AlBiO3 (R3m), +1.5% biaxial strain in the (0001) plane, other dimensions held / HSE06@PBE / calculated smallest direct gap: 4.098 eV
monoclinic HfO2, +5.4% shear strain between [001] and [010] / DFT-PBE / calculated smallest direct gap: 4.145 eV; vs experiment: unstrained HfO2 (monoclinic, P21/c): smallest direct gap = 5.61 eV (powder, 300 K, diffuse reflectance)
ilmenite-type MgGeO3 (R-3), at 2.5 GPa / rSCAN / calculated smallest direct gap: 4.999 eV; vs experiment: MgGeO3 (Pbca) at ambient pressure: optical gap = 5.68 eV (polycrystal, 295 K, diffuse reflectance)
CeOS (F-43m) / DFT-PBE / calculated smallest direct gap: 1.252 eV
2H-WSe2 / B3PW91 / calculated smallest direct gap: 2.564 eV; vs experiment: smallest direct gap = 1.69 eV (as the energy of the A exciton, extrapolated to 0 K, by reflectance contrast spectroscopy, on a flake 20 nm thick)
TiZrPb2O6 (P4mm), -2.4% biaxial strain in the (001) plane / DFT-HSE06 / calculated smallest direct gap: 3.847 eV
SnMgO3 (R32), +2.4% uniaxial strain along [11-20] / HSE06@PBE / calculated smallest direct gap: 3.902 eV
Ga7BN8 (Pm) / HSE06@PBE / calculated smallest direct gap: 3.563 eV
Zr4HfO10 (I4/m) / HSE06@PBE / calculated smallest direct gap: 5.686 eV
CuNa3O3 (P42/mnm), +1.5% biaxial strain in the (110) plane, other dimensions held / B3LYP / calculated smallest direct gap: 3.006 eV
TaNaSO2 (P4/mmm), +2% biaxial strain in the (110) plane / HSE06@PBE / calculated smallest direct gap: 2.501 eV
CdMg3F8 (Pmmm), on the lattice of Mg3ZnF8 / HSE06@PBE / calculated smallest direct gap: 7.574 eV
Sc4ZnMgO8 (F-43m) / PBE+U / calculated smallest direct gap: 3.597 eV
Janus SnSSe / GW (G0W0 from PBE) / calculated smallest direct gap: 1.813 eV
Zn5S2Se2Te (I-4m2), +1% uniaxial strain along [001] / PBEsol0 / calculated smallest direct gap: 2.705 eV
w-BN / GFN1-xTB (tight binding) / calculated smallest direct gap: 9.659 eV; vs experiment: BN (hexagonal (h-BN), P63/mmc): smallest direct gap = 6.45 eV (film, doped, 300 K, photocurrent excitation spectroscopy)
Al2Sc5N7 (C2/m) / MS2 / calculated smallest direct gap: 1.286 eV
InSc2N3 (P-3m1), +1% biaxial strain in the (0001) plane / HSEsol / calculated smallest direct gap: 3.381 eV
layered hexagonal AlN / PBEsol0 / calculated smallest direct gap: 5.585 eV; vs experiment: AlN (F-43m): smallest direct gap = 5.93 eV (film, spectroscopic ellipsometry)
perovskite CdCsF3, -1% uniaxial strain along [110] / DFT-PBE / calculated smallest direct gap: 4.216 eV
Mg2Na2CS (P4mm), -0.75% biaxial strain in the (001) plane / DFT-r2SCAN / calculated smallest direct gap: 1.373 eV
AlB5N6 (Cm), -2.4% biaxial strain in the (100) plane / DFT (LDA) / calculated smallest direct gap: 5.533 eV
AlInP2 (Pmc21) / HSE06@PBE / calculated smallest direct gap: 2.442 eV; vs experiment: Al0.5In0.5P (alloy, F-43m): smallest direct gap = 2.61 eV (film, 6e+17 carriers per cm³, p-type cladding layer in laser structure, photoreflectance)
rocksalt LiI / GW (G0W0 from PBE) / calculated smallest direct gap: 5.956 eV; vs experiment: band gap = 6.1 eV (NaCl structure)